Simulation summary

Task: estimate the HSE06@PBE result for the tungsten molybdenum sulfide WMoS4 (P-6m2).
Answer: calculated smallest direct gap 2.083 eV
Experimentally, Mo0.5W0.5S2 (alloy, P63/mmc) has a smallest direct gap of 1.86 eV (300 K, A exciton transition energy, exciton binding not added).

Q: What does vdW-DF-cx give for the Ti-Co compound TiCo (Pm-3m)?
A: The volume is 12.7 Å³/atom.

Q: What does GW (G0W0 from LDA) give for rock-salt sodium bromide?
A: The calculated band gap is 6.65 eV.
When NaBr (Fm-3m) is measured, the band gap is 7.5 eV (NaCl structure).

Q: What does GFN1-xTB (tight binding) give for HfTi6C7 (R-3m)?
A: The volume is 10.1 Å³/atom.

Task: estimate the DFT-PBEsol result for the Co-Pd-Fe compound Co3PdFe2 (P3m1).
Answer: density of states within about 0.2 eV of the Fermi level 1.001 states/eV per atom, spin polarisation near the Fermi level -64.66 % and largest spin moment on one atom 2.580 μB

Task: estimate the GFN1-xTB (tight binding) result for Ge3Si (P3m1).
Answer: volume 23.7 Å³/atom

Task: estimate the DFT-PBEsol result for the strontium iridium oxide Sr3Ir2O7 (C2/m).
Answer: formation energy -1.86 eV/atom

Task: estimate the DFT-PBE result for the zirconium titanium oxide ZrTi3O8 (P1) ((001) in-plane biaxial strain of +1%).
Answer: calculated band gap 2.35 eV

Q: What does PET-OMat-S (machine-learned potential) give for dhcp cobalt metal?
A: The volume is 10.8 Å³/atom.
Measurements on Co (Fm-3m) find a volume of 11.17 Å³/atom (diffraction).

Q: What does DFT-PBEsol give for the magnesium zinc tin oxide MgZnSn2O6 (R3) ((0001) in-plane biaxial strain of +0.75%)?
A: The hole mass (harmonic mean over directions) is 2.021 m_e, the energy relative to the unstrained cell is 1.370 meV/atom and the mean in-plane stress, positive in tension is 2.590 GPa.

Task: estimate the PET-OMAD-S (machine-learned potential) result for Al3PAsSb (P3m1).
Answer: lowest optical phonon at the zone centre (negative if imaginary) 51.72 cm⁻¹

Q: What does DFT-r2SCAN give for ZnGeO3 (Pnma)?
A: The calculated smallest direct gap is 2.675 eV.

Q: What does LAK give for the gallium aluminum oxide GaAl3O6 (R3) (remark: doubtful: it includes the strain energy of another functional's geometry)?
A: The formation energy is -3.04 eV/atom.

Q: What does DFT (LDA) give for TiS2 (titanium disulphide) (Fm-3m) (under 4 GPa pressure) (remark: doubtful: it includes the strain energy of another functional's geometry)?
A: The enthalpy relative to the P42/nmc structure is 71.47 meV/atom.

Task: estimate the DFT-PBEsol result for SnGe2Si3N8 (Pm) (under 15 GPa pressure).
Answer: volume 10.9 Å³/atom

Q: What does DFT-PBE give for the platinum cobalt germanide PtCoGe2 (Pmc21)?
A: The density of states within about 0.2 eV of the Fermi level is 0.276 states/eV per atom.

Task: estimate the DFT (LDA) result for the indium gallium selenide In2GaSe3 (P-3m1).
Answer: density of states within about 0.2 eV of the Fermi level 0.390 states/eV per atom

Task: estimate the MACE-MPA-0 (machine-learned potential) result for CoCuCr4O8 (F-43m) (remark: not the ground state).
Answer: shear modulus (Hill average) 42.87 GPa, Young's modulus (Hill average) 117.4 GPa, elastic constant C11 181.7 GPa, elastic constant C12 134.4 GPa, elastic constant C44 63.84 GPa and Poisson's ratio (Hill average) 0.370

Q: What does MACE-MPA-0 (machine-learned potential) give for α-LiBi (+2.4% [100] uniaxial strain)?
A: The volume is 24.3 Å³/atom.

Q: What does MACE-MPA-0 (machine-learned potential) give for Ga2NP (P-4m2)?
A: The bulk modulus is 80 GPa.

Q: What does MACE-MPA-0 (machine-learned potential) give for the zirconium tungsten titanium silicide ZrW2TiSi4 (Pm) (remark: doubtful: it relaxed to a cell whose proportions differ from the given one's by over 8%; without LO-TO splitting)?
A: The highest zone-center phonon frequency is 398 cm-1.

Task: estimate the DFT-PBE result for CuAl2 (copper dialuminide) (Fm-3m) (lattice parameters set to PtAl2 values).
Answer: density of states within about 0.2 eV of the Fermi level 0.311 states/eV per atom, mean Fermi velocity 10.91 10⁵ m/s, shear modulus (Hill average) 43.81 GPa, Young's modulus (Hill average) 106.8 GPa, elastic constant C11 108.0 GPa and elastic constant C12 40.85 GPa
Experimentally, unstrained CuAl2 (I4/mcm) has a shear modulus of 41.4 GPa (4.2 K, ultrasonic pulse-echo). Experimentally, unstrained CuAl2 (body-centred tetragonal, I4/mcm) has a Young's modulus of 105 GPa.

Task: estimate the DFT-PBEsol result for 4H-zinc monosulfide ((0001) in-plane biaxial strain of -1.6%).
Answer: volume 18.8 Å³/atom
Measurements on unstrained ZnS (4-layer polytype, P63mc) find a volume of 19.81 Å³/atom (diffraction).

Q: What does GFN1-xTB (tight binding) give for SnSi2Ge3 (I-4m2) (remark: without LO-TO splitting)?
A: The highest zone-center phonon frequency is 340 cm-1.